When CdIn4Sb4S (R3m) is calculated with HSE06 hybrid DFT (remark: doubtful: it includes the strain energy of another functional's geometry), the formation enthalpy is -0.30 eV per atom.
When Mg2AgO6Br (R3) is calculated with GGA-PBEsol (remark: doubtful: two programs disagree under PBEsol), the formation enthalpy is -0.95 eV per atom.
We ran r2SCAN meta-GGA on CsMnI3 (cesium manganese triiodide) (Pm-3m) and found that its formation enthalpy is -1.35 eV per atom.
We ran r2SCAN meta-GGA on La2Y3ScS9 (P3m1) and found that its formation enthalpy is -2.28 eV per atom.
When Ti4GeC2P (P-6m2) is calculated with MS-B86bl (remark: doubtful: it includes the strain energy of another functional's geometry), the formation enthalpy is -0.96 eV per atom.
We ran MACE-MPA-0 (machine-learned potential) on L12 niobium trialuminide and found that its formation enthalpy is -0.27 eV per atom. Experiment gives NbAl3 (I4/mmm) a formation enthalpy of -28.4 kcal/mol (298 K).
When Li2SrO2 (P-3m1) is calculated with r2SCAN meta-GGA, the formation enthalpy is -2.36 eV per atom.
We ran MS-B86bl on Hf3CoNi2Si3 (P3m1) (remark: doubtful: it includes the strain energy of another functional's geometry) and found that its formation enthalpy is -0.28 eV per atom.
We ran GAM on Co3CuAl3 (R3m) (remark: doubtful: it includes the strain energy of another functional's geometry) and found that its formation enthalpy is -0.03 eV per atom.
We ran r2SCAN meta-GGA on Ag5Te2Cl (C2/m) and found that its formation enthalpy is -0.18 eV per atom.
When GePtS2Te2 (P-3m1) is calculated with PET-OMat-S (machine-learned potential) (remark: doubtful: it includes the strain energy of another functional's geometry), the formation enthalpy is -0.22 eV per atom.
We ran r2SCAN meta-GGA on Co4Ni5 (I4/mmm) (remark: doubtful: it includes the strain energy of another functional's geometry) and found that its formation enthalpy is -0.01 eV per atom.
When ordered Ba0.5Sr0.5HBr2 (P1) (P1 ordered phase, 58% dissimilar pairs) is calculated with r2SCAN meta-GGA, the formation enthalpy is -1.93 eV per atom.
We ran HSE06+D3(BJ) on C16H16N2S4 (P-1) (remark: doubtful: it includes the strain energy of another functional's geometry) and found that its formation enthalpy is -0.01 eV per atom.
When ordered Hf0.5Zr0.5SnSe4 (P-1) is calculated with HSE06+D3(BJ) (remark: doubtful: it includes the strain energy of another functional's geometry), the formation enthalpy is -0.91 eV per atom.
When HgBe4SSe4 (R3m) is calculated with GGA-PBEsol, the formation enthalpy is -0.64 eV per atom.
When ScP (scandium monophosphide) (P63/mmc) (starting from the NiAs-type structure) is calculated with r2SCAN meta-GGA, the formation enthalpy is -1.58 eV per atom. In experiments on ScP (Fm-3m), the formation enthalpy is -343 kJ/mol (298 K, Knudsen effusion at 1767-2209 K).
We ran GGA-PBEsol on Cr2TaHfC4 (P2/m) (remark: not the ground state) and found that its formation enthalpy is -0.31 eV per atom.
When ordered InP0.4As0.2Sb0.4 (I-4m2) is calculated with r2SCAN meta-GGA, the formation enthalpy is -0.28 eV per atom.
When Mo3Co2Ni (P-6m2) is calculated with HSE06 hybrid DFT (remark: doubtful: the reference from which the result counts may be unsound), the formation enthalpy is 0.33 eV per atom.
We ran PET-MAD-S 1.6+D3(BJ) (machine-learned potential) on Cd2SiGeP3Sb (P1) and found that its formation enthalpy is -0.12 eV per atom.
When Ni3CuIn2 (P3m1) is calculated with HSE06 hybrid DFT (remark: doubtful: it includes the strain energy of another functional's geometry), the formation enthalpy is 0.28 eV per atom.
When NdRu2AsP (I4mm) is calculated with GGA-PBEsol, the formation enthalpy is -0.91 eV per atom.
We ran r2SCAN meta-GGA on IrCo3Al4 (P4/mmm) and found that its formation enthalpy is -0.68 eV per atom.
When PbCoS2 (P4/nmm) is calculated with r2SCAN meta-GGA, the formation enthalpy is -0.44 eV per atom.
When Zr3VN (C2/m) is calculated with GGA-PBEsol, the formation enthalpy is -0.69 eV per atom.
We ran PET-MAD-S 1.6 (machine-learned potential) on La6ZnCuAl6Si4 (P-62m) and found that its formation enthalpy is -0.58 eV per atom.
When Ta2Nb2SiC2 (R3m) (R3m ordered phase, 21% dissimilar pairs) is calculated with PET-MAD-S 1.6 (machine-learned potential), the formation enthalpy is -0.57 eV per atom.
When BaSrZnBi2 (Cmc21) is calculated with GGA-PBEsol, the formation enthalpy is -0.73 eV per atom.
We ran revTPSS on Hf3BN2 (Immm) (remark: doubtful: it includes the strain energy of another functional's geometry) and found that its formation enthalpy is -1.52 eV per atom.
When kesterite copper zinc tin selenide (I-4) is calculated with SG4, the formation enthalpy is -0.35 eV per atom. In the lab, it shows a formation enthalpy of -392 kJ/mol (calorimetry of direct synthesis from the elements).
We ran PET-OMat-S (machine-learned potential) on Nb2MoAl (Fm-3m) and found that its formation enthalpy is -0.08 eV per atom.